Task: estimate the r²SCAN+U result for rhombohedral NaV3(SO4)2(OH)6 (R-3m, no. 166).
Answer: incompressibility 61 GPa

Q: What does HSE06 give for rhombohedral tellurium trioxide (TeO3) (R-3c, no. 167)?
A: The computed band-gap energy is 3.08 eV.
Measurements on it find an optical gap of 3.1 eV (at an unstated temperature, by diffuse reflectance).

Task: estimate the HSE06 result for monoclinic lanthanum oxyorthosilicate (La2SiO5) (P21/c, no. 14).
Answer: computed lowest direct bandgap 6.27 eV, ρ_calc 5.45 g/cm³ and energy relative to the most stable decomposition products -35 meV per atom

Task: estimate the r²SCAN result for the (111) surface of YMn4In4Al4 (I4/mmm).
Answer: surface energy γ 1.13 J/m^2

Task: estimate the r²SCAN result for monoclinic Hg3SeS2(101) surface (Cc, no. 9).
Answer: surface energy γ 0.23 J/m^2

Q: What does r²SCAN+rVV10 give for monoclinic Ho3GaTe2 (C2/m, no. 12)?
A: The incompressibility is 63 GPa.

Q: What does HSEsol give for orthorhombic ZnGeAsP (I212121, no. 24)?
A: The computed lowest direct bandgap is 1.72 eV, the computed fundamental gap including spin–orbit effects is 1.58 eV, the ρ_calc is 4.87 g/cm³ and the energy relative to the most stable decomposition products is 7 meV per atom.

Task: estimate the r²SCAN+rVV10 result for rhombohedral Rb3Au3As2 (R-3m, no. 166).
Answer: ρ_calc 7.09 g/cm³, energy relative to the most stable decomposition products -66 meV per atom and atomization energy per atom 3.05 eV per atom

Q: What does MPB, on r²SCAN with the gap of HSE06 give for chalcopyrite CuInS2 (I-42d)?
A: The minimum waveguide pitch (two guides, λ = 1310 nm) is 1130 nm.

Q: What does r²SCAN give for orthorhombic ordered HgSe0.25S0.75 (Pmn21, no. 31)?
A: The shear modulus G is 14 GPa and the Young's modulus E is 39 GPa.

Q: What does HSE06 give for orthorhombic Cu2SiO3 (Cmc21, no. 36)?
A: The minimum vertical separation between the two lowest conduction bands near the CBM (HSE06, up to 5 eV) is 2.16 eV.

Task: estimate the strained cells' stresses (r²SCAN) result for rhombohedral calcium nitride (Ca3N2) (R-3c, no. 167).
Answer: longitudinal (P-wave) modulus fed into AMSET 132 GPa

Q: What does HSE06 give for tetragonal CuAl3Sb2Se2 (P-4m2, no. 115)?
A: The computed band-gap energy is 1.34 eV.

Q: What does r²SCAN give for hexagonal Sc2BiSe(10-11) surface (P63/mmc, no. 194)?
A: The surface energy γ is 0.79 J/m^2.

Task: estimate the r²SCAN result for trigonal Zr2O (P312, no. 149).
Answer: shear modulus G 83 GPa and Young's modulus E 214 GPa

Task: estimate the derived from AMSET without the carriers' screening of phonons (r²SCAN's bands fitted to HSE06's, with spin-orbit coupling), and from the phonons' Boltzmann equation (r²SCAN+rVV10) result for trigonal ordered Cd0.2Zn0.8Te (P3m1, no. 156).
Answer: figure of merit zT at 600 K and optimal electron doping, with κl scaled from its 300 K value 0.092

Q: What does a photodiode's simulation (drift-diffusion from r²SCAN and HSE06, with an input set by hand) give for ScAlO3 perovskite (Pnma) (wavelength: 193, thickness: 2000, diameter: 50, bias: 3, gap: HSE06, bands: semilocal, hole mobility: 49) (remark: with an input set by hand)?
A: The QE at 193 nm is 0.00 % and the bandwidth-efficiency product (BEP) is 0.00 GHz.

Task: estimate the HSE06 result for monoclinic Ca2LaRuO6 (Pc, no. 7).
Answer: phonon MFP at 50% of cumulative κL at room temperature from the HSE06 Boltzmann transport equation 27.1 nm and four-phonon scattering fraction for heat-carrying phonons at room temperature (BTE, HSE06) 11.7 %

Task: estimate the r²SCAN result for cubic lithium orthoniobate (Li3NbO4) (I-43m, no. 217).
Answer: formation energy -2.63 eV per atom

Q: What does r²SCAN+rVV10 give for KBiCu2S3 (P-1)?
A: The ρ_calc is 5.13 g/cm³, the energy relative to the most stable decomposition products is 43 meV per atom and the atomization energy per atom is 3.58 eV per atom.

Task: estimate the r²SCAN result for Fe2AlB2 (Cmmm).
Answer: formation energy -0.31 eV per atom

Task: estimate the r²SCAN+rVV10 result for γ-indium monoselenide.
Answer: ρ_calc 5.47 g/cm³, energy relative to the most stable decomposition products -42 meV per atom and atomization energy per atom 3.33 eV per atom
Experimentally, InSe (R3m) has a density of 5.53 g/cm³ (rhombohedral).

Q: What does r²SCAN's bands fitted to HSE06's (with spin-orbit coupling) give for spinel CdAl2S4 (Fd-3m)?
A: The HSE06 band gap of the underlying bands, including spin–orbit coupling is 3.49 eV.

Q: What does HSE06 give for orthorhombic Ac3BiO7 (Cmcm, no. 63)?
A: The volume per atom is 17.2 Å^3/atom.

Task: estimate the r²SCAN result for monoclinic SrGa2Sb2(210) surface (P2/m, no. 10).
Answer: VBM depth below vacuum 3.94 eV

Task: estimate the r²SCAN+rVV10 result for RhPt3Bi8 (P2/m) (elements: Pt and Rh).
Answer: lowest E_f(Pt_Rh + Rh_Pt) -0.05 eV

Q: What does HSE06 with spin-orbit coupling where it matters, at 300 K give for hexagonal ordered Ga0.5Al0.5Te (P-6m2, no. 187)?
A: The electron density-of-states effective mass (HSE06) is 1.03 m₀.

Q: What does r²SCAN give for MgMnPF (P4/nmm)?
A: The formation energy is -1.69 eV per atom.

Task: estimate the r²SCAN result for tetragonal zinc antimonate (ZnSb2O6) (P42/mnm, no. 136).
Answer: volume per atom 11.3 Å^3/atom
When it is measured, the volume is 11.19 Å³/atom (diffraction).

Task: estimate the r²SCAN+rVV10 result for Ga2GeTe (I-42d).
Answer: volume per atom 26.1 Å^3/atom

Q: What does Boltzmann equation in r²SCAN+rVV10 give for tetragonal Ag2HgSiTe4 (I-4, no. 82)?
A: The relative coherence contribution to the lattice thermal conductivity at room temperature (dispersion-corrected r2SCAN) is 30.19 %, the ratio of maximum to minimum directional lattice thermal conductivity at room temperature from the Boltzmann transport equation with the r2SCAN functional is 1.19, the lattice thermal conductivity along the least conductive direction at room temperature (BTE, r2SCAN) is 0.32 W/m-K, the average frequency-normalised phonon broadening at room temperature from r2SCAN including dispersion interactions is 7.9 % and the isotropic average of the lattice thermal conductivity tensor at room temperature (Boltzmann transport, r2SCAN meta-GGA) is 0.36 W/m-K.

Q: What does HSE06 give for HgCd4Te5 (R3m)?
A: The ω_max(Γ) in HSE06 without LO-TO splitting is 158 cm^-1, the band strength A of the most intense infrared absorption with the HSE06 hybrid functional is 497 km/mol per formula unit, the volume-normalized sum of all IR mode intensities calculated with HSE06 is 3.78 km/mol per Å³, the fraction of the total IR intensity in the strongest line (HSE06) is 37 % and the frequency ω of the mode with the highest IR intensity at the HSE06 level is 136 cm^-1.